## wurtzite AlP
AK13 results
calculated min. direct gap: 3.591 eV
measured: AlP (F-43m): smallest direct gap = 3.62 eV (experimental value from Madelung's handbook)

## Fe7NiN2 (I4/mmm)
r²SCAN results
formation energy from the elements: -0.07 eV/atom

## GeHgSe2 (R3m), on the lattice of SnHgSe2
rVV10 results
remark: without LO-TO splitting
highest-frequency Γ mode without LO–TO splitting: 183 cm^-1

## RbBiTe2 (R-3m)
GGA-PBEsol results
electron effective mass m*: 0.14 mₑ

## KCl2 (I4/mmm)
r²SCAN results
average volume per atom: 32.4 A^3/atom

## Ta2AuMg (P4/mmm), constrained to the Ta2AuAl lattice
rVV10 results
DOS within ~0.2 eV of EF: 0.639 states/eV per atom
⟨vF⟩: 4.909 10⁵ m/s

## face-centered cubic Au, -0.75% uniaxial deformation along [111]
r²SCAN results
DOS within ~0.2 eV of EF: 0.270 states/eV per atom
⟨vF⟩: 14.28 10⁵ m/s
intraband plasma frequency ωp (isotropic average): 9.174 eV
in-plane Drude plasma frequency: 9.167 eV
c-axis unscreened plasma energy: 9.187 eV
ρ × λ (directional average): 8.461 10⁻¹⁶ Ω m²
measured: unstrained Au (Fm-3m): plasma energy = 9 eV, plasma energy = 8.6 eV (Drude model), plasma energy = 9.03 eV (by Drude fit to optical constants)

## InGaSbP (P4/nmm)
r²SCAN+SOC results
average volume per atom: 22.9 A^3/atom

## Na2CaO2 (P-3m1)
PET-OMat-S+D3(BJ) (machine-learned potential) results
shear modulus (VRH average): 45.48 GPa
modulus of elasticity (Hill average): 112.0 GPa
single-crystal elastic constant C11: 141.2 GPa
single-crystal elastic constant C12: 50.89 GPa
single-crystal elastic constant C13: 39.30 GPa
single-crystal elastic constant C33: 96.57 GPa

## full-Heusler Co2FeAl, -3% biaxial strain in (001), no Poisson relaxation
LDA (VWN) results
magnetic moment per atom: 1.18 μ_B/atom
measured: unstrained Co2FeAl (Heusler, Fm-3m): saturation moment per atom = 1.3 μB (polycrystal, 4.2 K, SQUID magnetometry)

## Ca4MnFeN4 (Cm)
MACE-MPA-0 (machine-learned potential) results
remark: not the ground state
bulk modulus B0: 73 GPa

## L21 MnIr2Ga
rev-vdW-DF2 results
DOS within ~0.2 eV of EF: 0.648 states/eV per atom
⟨vF⟩: 2.654 10⁵ m/s
spin polarisation of the electronic states near the Fermi level: 93.99 %
largest atomic spin magnetic moment: 3.332 μB

## zinc-blende InSb, +3% (111) biaxial strain
GGA-PBEsol results
average volume per atom: 36.1 A^3/atom
measured: unstrained InSb (F-43m): volume = 34.12 Å³/atom (diffraction)

## Mg2Cd3S3Se2 (R3m)
GGA-PBEsol results
θD from elastic constants: 226.7 K

## SnGeS4 (Pc)
r²SCAN+D3(BJ)-ATM results
average volume per atom: 25.3 A^3/atom

## Ta8SiGe3 (P422)
HSE results
formation energy from the elements: -0.47 eV/atom

## Ba4Zn2SbAsBi2 (Cm)
HSE results
calculated band-gap energy: 0.50 eV

## LaYSn2 (P4/mmm)
r²SCAN results
formation energy from the elements: -0.76 eV/atom

## Fe2Co3Pd (P4mm)
r²SCAN results
DOS within ~0.2 eV of EF: 0.857 states/eV per atom
spin polarisation of the electronic states near the Fermi level: -71.21 %
largest atomic spin magnetic moment: 3.171 μB

## Mg2GeSiAs4 (I-42m)
HSE results
calculated band-gap energy: 0.52 eV

## B4PAs2Sb (R3m), +0.5% (11-20) biaxial strain
HSE results
calculated band-gap energy: 1.09 eV

## AgCdSbO4 (I-4), constrained to the AgZnSbO4 lattice
r²SCAN results
remark: without LO-TO splitting
highest-frequency Γ mode without LO–TO splitting: 748 cm^-1

## Sn3Ge4C (P3m1), +1% uniaxial strain along [0001]
GGA-PBEsol results
lowest zone-center optical phonon frequency (negative if imaginary): 33.33 cm^-1

## MgZr4Ag (P4/mmm), constrained to the MgZr4Cu lattice
GGA-PBEsol results
calculated band-gap energy: 0.00 eV